compound; symmetry; case; theory; result; measured
Al2AsSb; R3m; -; DFT (PBE); "lattice parameter a 4.227 angstrom; lattice constant c 20.75 angstrom; crystallographic density Dx 3.890 g/cm3; mean nearest-neighbour distance 2.541 angstrom; minimum distance between any two atoms 2.489 angstrom"; -
marcasite FeS2; Pnnm; Rh substituting for Fe, 1 in 8; DFT (PBEsol); "lattice parameter a 4.402 angstrom; cell length b 5.379 angstrom; lattice constant c 3.381 angstrom; average distance from the dopant site to its 6 nearest neighbors 2.311 angstrom; ΔV_atom/V_atom 2.748 %"; -
HfTiSi4; Amm2; Zr substituting for Hf, 1 in 9; DFT (PBE); "lattice parameter a 3.620 angstrom; cell length b 3.617 angstrom; lattice constant c 14.12 angstrom; average distance from the dopant site to its 10 nearest neighbors 2.794 angstrom; ΔV_atom/V_atom 0.153 %"; -
15R-zinc monosulfide; R3m; boron substituting for zinc (site 3 of 5), 6.67% B substitution; r2SCAN meta-GGA; "lattice parameter a 3.797 angstrom; lattice constant c 45.93 angstrom; average distance from the dopant site to its 4 nearest neighbors 1.976 angstrom; ΔV_atom/V_atom -2.334 %"; -
MoSeTe; P63mc; S_{Se} defect, sublattice concentration 1/8; PBE+D3(BJ); "lattice parameter a 3.377 angstrom; lattice constant c 13.13 angstrom; average distance from the dopant site to its 3 nearest neighbors 2.415 angstrom; ΔV_atom/V_atom -0.782 %"; -
GeSi3O8; P2/m; -; DFT (PBE); "lattice parameter a 4.291 angstrom; cell length b 2.747 angstrom; lattice constant c 8.607 angstrom; lattice parameter β (conventional cell) 90.29 degrees"; -
InNiTh; P31m; Al_{In} defect, sublattice concentration 1/9; r2SCAN meta-GGA; "lattice parameter a 7.291 angstrom; lattice constant c 4.142 angstrom; average distance from the dopant site to its 12 nearest neighbors 3.028 angstrom; ΔV_atom/V_atom -1.037 %"; -
α-PbO2-type TiO2; -; -; DFT (PBE); "lattice parameter a 4.583 angstrom; cell length b 5.575 angstrom; lattice constant c 4.931 angstrom; crystallographic density Dx 4.211 g/cm3; mean nearest-neighbour distance 1.880 angstrom; minimum distance between any two atoms 1.880 angstrom"; a = 4.531, b = 5.501, c = 4.906 Å (powder, on the paper's own axes), density = 4.33 g/cm³ (columbite TiO2-II)
Hf5C3N2; C2/m; -; r2SCAN meta-GGA; "lattice parameter a 5.636 angstrom; cell length b 3.253 angstrom; lattice constant c 13.41 angstrom"; -
AlIr2Ti; P4/mmm; -; r2SCAN meta-GGA; "lattice parameter a 4.103 angstrom; lattice constant c 3.393 angstrom"; -
Pd3PtGe2Si2; Pm; -; r2SCAN meta-GGA; "lattice parameter a 5.674 angstrom; cell length b 3.570 angstrom; lattice constant c 6.152 angstrom; lattice parameter β (conventional cell) 90.19 degrees"; -
GaInAsSb; P3m1; S_{As} defect, sublattice concentration 1/9; DFT-LDA; "lattice parameter a 4.277 angstrom; lattice constant c 7.037 angstrom; average distance from the dopant site to its 4 nearest neighbors 2.588 angstrom; ΔV_atom/V_atom 0.413 %"; -
AlGaAsSb; R3m; -; r2SCAN meta-GGA; "lattice parameter a 4.177 angstrom; lattice constant c 20.54 angstrom"; -
Al4ZnCu; I422; -; DFT (PBEsol); "lattice parameter a 6.109 angstrom; lattice constant c 4.863 angstrom; crystallographic density Dx 4.334 g/cm3; mean nearest-neighbour distance 2.551 angstrom; minimum distance between any two atoms 2.431 angstrom"; -
Ag2Cd; Immm; -; DFT (PBE); "lattice parameter a 3.048 angstrom; cell length b 4.142 angstrom; lattice constant c 8.971 angstrom; crystallographic density Dx 9.624 g/cm3; mean nearest-neighbour distance 2.968 angstrom; minimum distance between any two atoms 2.963 angstrom"; -
Al3GaAs4; Amm2; -; r2SCAN meta-GGA; "lattice parameter a 4.014 angstrom; cell length b 8.027 angstrom; lattice constant c 11.34 angstrom; crystallographic density Dx 4.092 g/cm3; mean nearest-neighbour distance 2.456 angstrom; average distance d_avg from As to the 4 nearest atoms 2.457 angstrom"; -
In3AlSe4; P1; -; r2SCAN+D3(BJ); "lattice parameter a 6.030 angstrom; cell length b 6.356 angstrom; lattice constant c 6.364 angstrom; crystallographic density Dx 5.385 g/cm3; mean nearest-neighbour distance 2.546 angstrom; average spacing between neighboring layers 4.655 angstrom"; -
ZrSiO4; I41/amd; -; DFT (PBE); "lattice parameter a 6.677 angstrom; lattice constant c 6.030 angstrom"; a = 6.59, c = 5.99 Å (zircon)
sulvanite-type Cu3TaS4; P-43m; -; DFT (PBE); lattice parameter a 5.567 angstrom; a = 5.504 Å (powder)
HfSi3O8; P2/m; N_{O} defect (site 2 of 4), with 12.5% nitrogen; DFT (PBE); "lattice parameter a 4.386 angstrom; cell length b 2.845 angstrom; lattice constant c 9.018 angstrom; average distance from the dopant site to its 3 nearest neighbors 2.011 angstrom; ΔV_atom/V_atom 1.153 %"; -
SnZr3; Fm-3m; -; DFT (PBEsol); lattice parameter a 6.991 angstrom; -
zinc-blende ZnSe; F-43m; -; DFT (PBE); lattice parameter a 5.740 angstrom; a = 5.669 Å (zincblende, 298 K)
SnSSe; P3m1; Bi_{Se} defect (site 1 of 2), sublattice concentration 1/8; PBE+D3(BJ); "lattice parameter a 3.740 angstrom; lattice constant c 12.07 angstrom; average distance from the dopant site to its 3 nearest neighbors 3.038 angstrom; ΔV_atom/V_atom 1.113 %"; -
WMoS3Se; P3m1; -; PBE+D3(BJ); "lattice parameter a 3.181 angstrom; lattice constant c 24.50 angstrom"; -
Co2WVSi2; Pmc21; -; DFT (PBEsol); "lattice parameter a 3.531 angstrom; cell length b 6.814 angstrom; lattice constant c 5.972 angstrom; crystallographic density Dx 9.450 g/cm3; mean nearest-neighbour distance 2.319 angstrom; minimum distance between any two atoms 2.209 angstrom"; -
Ga4TeSe2S; P3m1; P_{Se} defect (site 1 of 2), sublattice concentration 1/8; r2SCAN+D3(BJ); "lattice parameter a 3.785 angstrom; lattice constant c 16.01 angstrom; average distance from the dopant site to its 3 nearest neighbors 2.317 angstrom; ΔV_atom/V_atom -1.722 %"; -
TiNi4SiO8; F-43m; Bi_{Ni} defect, sublattice concentration 1/8; DFT (PBEsol); "lattice parameter a 8.329 angstrom; average distance from the dopant site to its 6 nearest neighbors 2.300 angstrom; ΔV_atom/V_atom 6.758 %"; -
2H-WSe2; -; -; r2SCAN+rVV10; "lattice parameter a 3.300 angstrom; lattice constant c 13.15 angstrom"; a = 3.282, c = 12.96 Å (2H hexagonal, quoted from earlier work)
Pt3Ir; P4/mmm; -; DFT (PBE); "lattice parameter a 2.792 angstrom; lattice constant c 7.869 angstrom; crystallographic density Dx 21.05 g/cm3; mean nearest-neighbour distance 2.754 angstrom; minimum distance between any two atoms 2.741 angstrom"; -
TaTiSi2; Immm; Sb_{Si} defect, sublattice concentration 1/16; DFT (PBE); "lattice parameter a 3.585 angstrom; cell length b 4.609 angstrom; lattice constant c 7.570 angstrom; average distance from the dopant site to its 12 nearest neighbors 2.962 angstrom; ΔV_atom/V_atom 2.398 %"; -
Pb5S4Se; Immm; P_{S} defect (site 2 of 2), with 25% phosphorus; r2SCAN meta-GGA; "lattice parameter a 4.213 angstrom; cell length b 5.936 angstrom; lattice constant c 21.33 angstrom; average distance from the dopant site to its 6 nearest neighbors 2.925 angstrom; ΔV_atom/V_atom -2.037 %"; -
CdO; -; film, in (001) orientation,, thickness t ≈ 7 Å; DFT (PBEsol); "lattice parameter a 3.325 angstrom; z_max − z_min of the atomic positions 4.676 angstrom"; -